Computed values

Na2TaNbO6 [R3] by DFT-r2SCAN -> C33 220.7 GPa, C44 55.13 GPa
rhombohedral barium metatitanate, -3% (0001) biaxial strain by WC (remark: doubtful: the result may have an error that comes from the set-up or the analysis) -> direction-averaged hole mass m_h (harmonic mean) 1.136 m0
KLiS [P63/mmc] by DFT-r2SCAN -> C33 41.42 GPa, C44 20.61 GPa, Poisson's ratio from the Hill-averaged bulk and shear moduli 0.204, polycrystalline P-wave velocity 5.555 km s⁻¹, transverse sound velocity v_t of the polycrystalline aggregate 3.387 km s⁻¹, Θ_D (elastic) 393.1 K
AgCuCr2O4 [C2/m, No. 12] by r2SCAN0 -> magnetic moment 0.75 μ_B/atom
cubic perovskite rubidium cadmium trichloride, lattice parameters set to CsCdCl3 values by PBEsol+D3 -> bulk modulus B_0 37 GPa
HfTiSi4N8 [Pm] by DFT-PBEsol -> average nearest-neighbor distance at the 4-coordinate Ti site 1.906 angstrom
Mg2STe [P3m1], -2.4% biaxial strain in the (11-20) plane by WC -> computed band gap 1.37 eV
Sr3Ti2ZrO9 [P4/mmm, No. 123] by revPBE+U -> computed band gap 2.31 eV
SnSi2O6 [C2, No. 5], uniaxially strained by +1% along [100] by rigid-ion Morse (force field) -> mean atomic volume 14.9 A^3/atom
Zn4SSe2Te [P3m1, No. 156] by PET-MAD-S 1.6 (machine-learned potential) -> C44 24.85 GPa, Poisson's ratio from the Hill-averaged bulk and shear moduli 0.291, polycrystalline P-wave velocity 4.357 km s⁻¹, transverse sound velocity v_t of the polycrystalline aggregate 2.365 km s⁻¹, Θ_D (elastic) 274.9 K
GaB3SbP3 [R3m] by DFT-PBEsol -> E_form 0.02 eV atom⁻¹
TiMoCN [P3m1, No. 156] by PET-MAD-S 1.6 (machine-learned potential) -> mean atomic volume 9.9 A^3/atom
HfWV2O8 [Cmmm, No. 65], FM state by DFT-PBE -> magnetic moment 0.33 μ_B/atom
cubic caesium lead bromide [Pm-3m, No. 221], uniaxially strained by +2.4% along [110] by CHGNet 0.3.0 (machine-learned potential) -> mean atomic volume 43.9 A^3/atom [experimental value: unstrained CsPbBr3 (Pm-3m): volume 40.45 Å³/atom (diffraction)]
ScMnNi2P2 [Pmn2_1, No. 31], +1% (001) biaxial strain by SevenNet-0 (machine-learned potential) -> elastic strain energy 1.343 meV per atom, avg. in-plane stress (+ = tension) 1.663 GPa
AuGa2 [Fm-3m, No. 225] by DFT-PBE -> bulk modulus B_0 70 GPa